DFT results

CaMn2SbBi (space group P3m1), +0.8% axial strain in the [11-20] direction
functional: LDA
volume: 23.5 Å³ per atom

AlScCl6 (space group R3)
functional: PET-OMat-S+D3(BJ) (machine-learned potential)
volume: 24.0 Å³ per atom

Nb2Cr2CN (space group P4mm), ε_biax = -2.25% in the (001) plane
functional: LDA
volume: 10.6 Å³ per atom

YVO3 (space group Imma), -2% axial strain in the [010] direction
functional: CHGNet 0.3.0 (machine-learned potential)
volume: 11.8 Å³ per atom
experimental value: unstrained YVO3 (Pnma): volume 11.14 Å³/atom (diffraction)

ordered Cd0.75Zn0.25Te0.5Se0.5 (space group Cmm2), ε_biax = -0.5% in the (010) plane
functional: PBE
volume: 31.0 Å³ per atom

Zr3Mo2N5 (space group R-3m)
functional: PBEsol
volume: 11.0 Å³ per atom

GeSi2N4 (space group P2_1/m), ε_biax = -0.5% in the (010) plane
functional: PET-OMat-S (machine-learned potential)
volume: 11.2 Å³ per atom

NbN (space group P63mc)
functional: MACE-MPA-0 (machine-learned potential)
volume: 13.0 Å³ per atom
experimental value: NbN (Fm-3m): volume 10.50 Å³/atom (diffraction)

B2 TiOs (space group Pm-3m)
functional: CHGNet 0.3.0 (machine-learned potential)
volume: 14.9 Å³ per atom
experimental value: volume 14.47 Å³/atom (diffraction)

Co2NiSi6 (space group Immm)
functional: LDA
volume: 12.4 Å³ per atom

ordered Mg0.5Zn0.5O (space group Pmn2_1)
functional: PBE
volume: 12.4 Å³ per atom

zinc-blende aluminum arsenide (space group F-43m), ε_biax = -1% in the (001) plane
functional: MACE-MPA-0 (machine-learned potential)
volume: 23.2 Å³ per atom
experimental value: unstrained AlAs (F-43m): volume 22.67 Å³/atom (diffraction)

ilmenite-type LiNbO3 (space group R-3), at 4 GPa
functional: AM05
volume: 10.9 Å³ per atom
experimental value: LiNbO3 (R-3) at ambient pressure: volume 11.26 Å³/atom (diffraction)

RuPd2Co3Si3 (space group Amm2)
functional: MACE-MPA-0 (machine-learned potential)
volume: 12.3 Å³ per atom

cobalt monogermanide (CoGe) (space group Pm-3m)
functional: r2SCAN
volume: 12.2 Å³ per atom

HfTaSi (space group Pnma)
functional: MACE-MPA-0 (machine-learned potential)
volume: 17.4 Å³ per atom

quartz (silicon dioxide) (space group P3_221), ε_biax = +1% in the (0001) plane
functional: non-SCC DFTB (tight binding)
volume: 12.5 Å³ per atom
experimental value: unstrained SiO2 (P3221): volume 12.56 Å³/atom (diffraction)

wurtzite zinc(II) selenide
functional: Stillinger-Weber (force field)
volume: 22.8 Å³ per atom
experimental value: volume 22.39 Å³/atom (diffraction)

half-Heusler yttrium platinum bismuthide, +0.8% axial strain in the [001] direction
functional: PBEsol
volume: 24.6 Å³ per atom

InBSF4 (space group F-43m)
functional: PET-MAD-S 1.6 (machine-learned potential)
volume: 12.6 Å³ per atom

Y2GeSiO7 (space group Cm)
functional: SevenNet-l3i5+D3(BJ) (machine-learned potential)
volume: 13.7 Å³ per atom

zirconium germanate (ZrGeO4) (space group Cmmm), P = 4.5 GPa
functional: rigid-ion Morse (force field)
volume: 10.9 Å³ per atom
experimental value: ZrGeO4 (I41/a) at ambient pressure: volume 10.41 Å³/atom (diffraction)

tungstic oxide (WO3) (space group P4/nmm), +3% axial strain in the [110] direction
functional: PBEsol
remark: doubtful
volume: 14.1 Å³ per atom
experimental value: unstrained WO3 (P4/nmm): volume 13.83 Å³/atom (diffraction)

thortveitite-type magnesium pyroarsenate, +0.8% axial strain in the [100] direction
functional: PBEsol
volume: 11.9 Å³ per atom
experimental value: unstrained Mg2As2O7 (C2/m): volume 11.77 Å³/atom (diffraction)